At the PBEsol level, InGaAlP3 [Cc] shows a bulk modulus of 79 GPa.

At the PBEsol level, ordered Mg2Si0.5Ge0.5O4 [F-43m] shows a bulk modulus of 174 GPa.

At the PET-OMAD-S (machine-learned potential) level, ordered BaSe0.8Te0.2 [Immm] shows a bulk modulus of 36 GPa.

At the r²SCAN level, Hf2MoSi2 [P4/mbm] shows a bulk modulus of 183 GPa.

At the PET-OMat-S (machine-learned potential) level, Pb2Si4CGe5 [R3] shows a bulk modulus of 54 GPa.

At the PBEsol level, CsVSe2 [C2/c] shows a bulk modulus of 18 GPa.

According to Stillinger-Weber (force field), Zn6S2SeTe3 [Cm] has a bulk modulus of 81 GPa.

At the PET-OMAD-S (machine-learned potential) level, SrIn2P2 [R-3m] shows a bulk modulus of 54 GPa.

At the PBEsol level, Sc5SiS5 [C2/m] shows a bulk modulus of 84 GPa.

At the PBEsol level, LaSc2NO2 [P-3m1] shows a bulk modulus of 177 GPa.

According to r²SCAN, Co2FeIn [Immm] has a bulk modulus of 164 GPa.

According to r²SCAN, TiAuCu2 [Fm-3m] has a bulk modulus of 168 GPa.

At the PBEsol level, LaAuSi [Cmcm] shows a bulk modulus of 97 GPa.

According to HSE06, MgTi2Sn [P4/mmm] has a bulk modulus of 99 GPa.

At the PBEsol level, TiVO4 [Pmc21] shows a bulk modulus of 41 GPa.

According to PET-MAD-S 1.6 (machine-learned potential), Al2B2P3As [P3m1] has a bulk modulus of 102 GPa.

At the MACE-MPA-0 (machine-learned potential) level, Mn8In [I4/mmm] shows a bulk modulus of 144 GPa.

According to PBEsol, CaZrO3 [R3c] has a bulk modulus of 154 GPa. In experiments on CaZrO3 (Pnma), the bulk modulus is 154 GPa (high-pressure diffraction).

According to MACE-MPA-0 (machine-learned potential), Ca2LaYGa4Si3Ge [Cm] has a bulk modulus of 59 GPa.

At the PBEsol level, SrAlGaS4 [I222] shows a bulk modulus of 39 GPa.

According to PET-OMat-S (machine-learned potential), TaTi4Tl3 [Cmmm] has a bulk modulus of 113 GPa.

At the PBEsol level, Sr2PdGa3 [P-6m2] shows a bulk modulus of 50 GPa.

According to PBEsol, ordered Ta2.5Nb0.5Si2 [P4/m] has a bulk modulus of 221 GPa.

At the PET-OMAD-S+D3(BJ) (machine-learned potential) level, Bi3SbSe2Te4 [Pm] shows a bulk modulus of 44 GPa.

According to r²SCAN, CdSn3Te4 [Pm-3m] has a bulk modulus of 47 GPa.

According to MACE-MPA-0 (machine-learned potential), NbPtGe [P21/m] has a bulk modulus of 214 GPa.

According to MACE-MPA-0 (machine-learned potential), Nb6Mo6Pb2SiGe [R3] has a bulk modulus of 197 GPa.

According to PET-OMAD-S+D3(BJ) (machine-learned potential), ordered CdTe0.125Se0.5S0.375 [P3m1] has a bulk modulus of 57 GPa.

According to PET-OMat-S (machine-learned potential), Co4PdNi [P3m1] has a bulk modulus of 180 GPa.

At the PBEsol level, Mg3MnO4 [I4/mmm] (remark: not the ground state) shows a bulk modulus of 150 GPa.

According to PBEsol, VCu2 [P6/mmm] has a bulk modulus of 188 GPa.

According to MACE-MPA-0 (machine-learned potential), Mn4CoCu7Al4 [P-43m] has a bulk modulus of 124 GPa.